{"compound": "BN", "space_group": "P-6m2", "system": "neutral boron vacancy (site 2 of 2), 36-atom supercell", "method": "rev-vdW-DF2", "remark": "doubtful: the moment doesn't fit the electron count, so bands are partly filled on this k-mesh", "net μ_spin per cell [μB]": 0.761, "largest atomic spin magnetic moment [μB]": 0.157}
{"compound": "MgSiN2", "space_group": "R3m", "system": "(11-20) face, d_slab = 4.6 Å", "method": "HSE06@PBE", "calculated minimum direct band gap [eV]": 2.674, "expt.": "MgSiN2 (Pna21): smallest direct gap = 6.35 eV (film, optical transmittance)"}
{"compound": "CrNbP", "space_group": "Pnma", "system": "(001) face, d_slab = 3.7 Å", "method": "DFT-r2SCAN", "magnetization M [μ_B/atom]": 0.3}
{"compound": "MoTaZr", "space_group": "Cmmm", "system": "(010) face, d_slab = 20.8 Å", "method": "EAM (force field)", "surface formation energy [J m-2]": 1.8}
{"compound": "ordered Ta0.5Nb0.5As2", "space_group": "Cm", "system": "(010) face, d_slab = 10.1 Å", "method": "DFT-PBEsol", "work function [eV]": 4.6}
{"compound": "α-Si3N4", "space_group": "P31c", "system": "S substituting for N (site 4 of 4), 1 in 16", "method": "r2SCAN+D3(BJ)", "net μ_spin per cell [μB]": 0.922, "largest atomic spin magnetic moment [μB]": 0.071}
{"compound": "Pt3SeS5", "space_group": "R3", "system": "two-dimensional crystal, 2 layers thick", "method": "DFT (LDA)", "remark": "doubtful", "electron affinity [eV]": 5.2}
{"compound": "CuNi3", "space_group": "I4/mmm", "method": "DFT-PBE", "unit cell dimension a [Å]": 3.548, "c [Å]": 7.069, "density [g/cm3]": 8.942, "average nearest-neighbor distance [Å]": 2.504, "minimum nearest-neighbour distance [Å]": 2.504}
{"compound": "Pt3Ca2O8", "space_group": "R-3m", "method": "DFT-PBE", "C44 [GPa]": 29.13, "Poisson's ratio (Hill)": 0.337, "longitudinal wave velocity of the polycrystalline aggregate [km/s]": 4.894, "polycrystalline transverse sound velocity [km/s]": 2.429, "Debye temperature from elastic wave velocities [K]": 338.9}
{"compound": "InCl", "system": "two-dimensional crystal", "method": "rSCAN", "ionization potential [eV]": 5.6}
{"compound": "alpha-PbF2", "space_group": "Pnma", "system": "(010) face, d_slab = 7.7 Å", "method": "DFT-PBEsol", "electron affinity [eV]": 2.3}
{"compound": "Mg2AlInP2O10", "space_group": "P21", "system": "neutral O vacancy (site 7 of 10), 32-atom cell", "method": "HSE06@PBE", "calculated largest spacing between adjacent energy levels near the Fermi level [eV]": 3.884, "calculated HOMO-LUMO gap [eV]": 3.884}
{"compound": "Al2GaN3", "space_group": "Cmc2_1", "system": "neutral aluminum-on-gallium antisite, 48-atom supercell", "method": "DFT-r2SCAN", "average outward movement of the atoms coordinating the defect site [Å]": -0.049, "maximum host-atom displacement [Å]": 0.055}
{"compound": "C49 TiSi2", "space_group": "Cmcm", "system": "(001) face, d_slab = 7.1 Å", "method": "DFT-PBE", "density of states N(E) averaged over approximately EF ± 0.2 eV [states/eV per atom]": 0.451}
{"compound": "WMoSe4", "space_group": "P-1", "system": "Bi substituting for Mo, 1 in 4", "method": "r2SCAN+rVV10", "remark": "doubtful", "net μ_spin per cell [μB]": 1.002}
{"compound": "Sc4GeTe7", "space_group": "P-3m1", "system": "Sb substituting for Te (site 4 of 4), 1 in 21", "method": "r2SCAN+rVV10", "unit cell dimension a [Å]": 4.150, "c [Å]": 23.64, "⟨dNN⟩ (dopant site, 6-fold coordination) [Å]": 2.981, "volume change per atom [%]": -0.751}